First-principles data

With HSE06 hybrid DFT, we obtain for zinc monosulfide (P3m1) (-0.5% (10-10) biaxial strain) (remark: without LO-TO splitting) an ω_max(Γ) of 346 cm⁻¹. In experiments on unstrained ZnS (F-43m), the highest zone-centre phonon is 276.9 cm⁻¹ (inelastic neutron scattering at room temperature).
Calculations on ilmenite NiTiO3 (R-3) (-1.5% uniaxial strain along [0001], other dimensions held) with HSE06 hybrid DFT (remark: not the ground state; without LO-TO splitting) yield an ω_max(Γ) of 732 cm⁻¹. As measured, unstrained NiTiO3 (R-3) has a highest zone-centre phonon of 705 cm⁻¹ (powder, Raman spectroscopy).
With HSE06 hybrid DFT, we obtain for Rh3Ir (Pm-3m) (uniaxial strain ∥ [001]: +3%) (remark: without LO-TO splitting) an ω_max(Γ) of 236 cm⁻¹.
With r2SCAN+D3(BJ), we obtain for ZrTeSe4 (C2/m) (remark: without LO-TO splitting) an ω_max(Γ) of 240 cm⁻¹.
Calculations on NaAg2GaCl6 (R3) (on the lattice of NaAg2InCl6) with r2SCAN meta-GGA (remark: without LO-TO splitting) yield an ω_max(Γ) of 270 cm⁻¹.
Calculations on Zr6Ta3Ir2Rh (Cmmm) (+1.5% (100) biaxial strain) with PET-OMAD-S (machine-learned potential) (remark: without LO-TO splitting) yield an ω_max(Γ) of 202 cm⁻¹.
Calculations on MgTaPd6 (P4/mmm) with DFT (PBEsol) (remark: without LO-TO splitting) yield an ω_max(Γ) of 260 cm⁻¹.
With r2SCAN meta-GGA, we obtain for YNi4Ga (Cmmm) (on the lattice of YNi4Si) (remark: without LO-TO splitting) an ω_max(Γ) of 339 cm⁻¹.
Calculations on TiPtS2Se2 (P3m1) (uniaxial strain ∥ [1-100]: -3%) with r2SCAN+D3(BJ) (remark: without LO-TO splitting) yield an ω_max(Γ) of 358 cm⁻¹.
Calculations on PbHgS2 (Pmc21) with PET-OMat-S (machine-learned potential) (remark: without LO-TO splitting) yield an ω_max(Γ) of 275 cm⁻¹.
With HSE06 hybrid DFT, we obtain for Zn3In2O6 (R3m) (-1.5% biaxial strain in the (0001) plane) (remark: without LO-TO splitting) an ω_max(Γ) of 762 cm⁻¹.
With DFT (PBEsol), we obtain for Pb3GeSn2 (P3m1) (remark: without LO-TO splitting) an ω_max(Γ) of 192 cm⁻¹.
Calculations on In2NiCu (P4/mmm) with PET-OMat-S (machine-learned potential) (remark: without LO-TO splitting) yield an ω_max(Γ) of 162 cm⁻¹.
With PET-OMat-S (machine-learned potential), we obtain for Hf2MoSb (P4/mmm) (remark: without LO-TO splitting) an ω_max(Γ) of 186 cm⁻¹.
With r2SCAN meta-GGA, we obtain for orthorhombic platinum monogermanide (-1.5% (001) biaxial strain) (remark: without LO-TO splitting) an ω_max(Γ) of 257 cm⁻¹.
Calculations on Co2MnNiB2 (Fmm2) (+1.5% shear strain between [001] and [100]) with MACE-MPA-0 (machine-learned potential) (remark: without LO-TO splitting) yield an ω_max(Γ) of 498 cm⁻¹.
Calculations on B19 TiPt (Pmma) (sheared by +1.12% between the [100] and [010] axes) with r2SCAN meta-GGA (remark: without LO-TO splitting) yield an ω_max(Γ) of 256 cm⁻¹.
With r2SCAN+D3(BJ), we obtain for Freon 13 (Cmc21) (under 4 GPa pressure) (remark: without LO-TO splitting) an ω_max(Γ) of 1171 cm⁻¹.
With DFT (PBEsol), we obtain for Cd4HgTe5 (R3m) (remark: without LO-TO splitting) an ω_max(Γ) of 157 cm⁻¹.
With DFT (PBEsol), we obtain for TaNb2Ga (P4/mmm) (remark: without LO-TO splitting) an ω_max(Γ) of 228 cm⁻¹.
Calculations on TiCoSi (P4/nmm) (under 10 GPa pressure) with HSE06 hybrid DFT (remark: without LO-TO splitting) yield an ω_max(Γ) of 470 cm⁻¹.
With PET-OMAD-S (machine-learned potential), we obtain for Hf5BN4 (I4/m) (at 1.5 GPa) (remark: without LO-TO splitting) an ω_max(Γ) of 674 cm⁻¹.
With r2SCAN+D4, we obtain for RbO2Cl (Cmcm) (sheared by +1.8% between the [001] and [100] axes) (remark: without LO-TO splitting) an ω_max(Γ) of 831 cm⁻¹.
With DFT (PBEsol), we obtain for rhombohedral lanthanum aluminium oxide (uniaxial strain ∥ [1-100]: -1.2%) (remark: without LO-TO splitting) an ω_max(Γ) of 756 cm⁻¹.
With r2SCAN meta-GGA, we obtain for CoAuBi3 (P21/m) (remark: without LO-TO splitting) an ω_max(Γ) of 232 cm⁻¹.
Calculations on NaRuF6 (R-3) (+1% (0001) biaxial strain) with r2SCAN meta-GGA (remark: without LO-TO splitting) yield an ω_max(Γ) of 659 cm⁻¹.
With MACE-MPA-0 (machine-learned potential), we obtain for HfSn3Zr4N2 (Fmmm) (remark: without LO-TO splitting) an ω_max(Γ) of 653 cm⁻¹.
With PET-MAD-S 1.6 (machine-learned potential), we obtain for InAl5AsSb5 (P3m1) (biaxially strained by +3% in the (11-20) plane, cell otherwise fixed) (remark: without LO-TO splitting) an ω_max(Γ) of 332 cm⁻¹.
With vdW-DF-C09, we obtain for Rb2LiBi (Cmcm) (-1% biaxial strain in the (001) plane) (remark: without LO-TO splitting) an ω_max(Γ) of 434 cm⁻¹.
Calculations on Ca2NiAuN (P4/mmm) with DFT (PBEsol) (remark: without LO-TO splitting) yield an ω_max(Γ) of 785 cm⁻¹.
Calculations on TiAl3-type NbGa3 (uniaxial strain ∥ [001]: +1.6%) with HSE06 hybrid DFT (remark: without LO-TO splitting) yield an ω_max(Γ) of 251 cm⁻¹.
Calculations on α-SrSiO3 (C2/c) with rigid-ion Morse (force field) (remark: without LO-TO splitting) yield an ω_max(Γ) of 1013 cm⁻¹.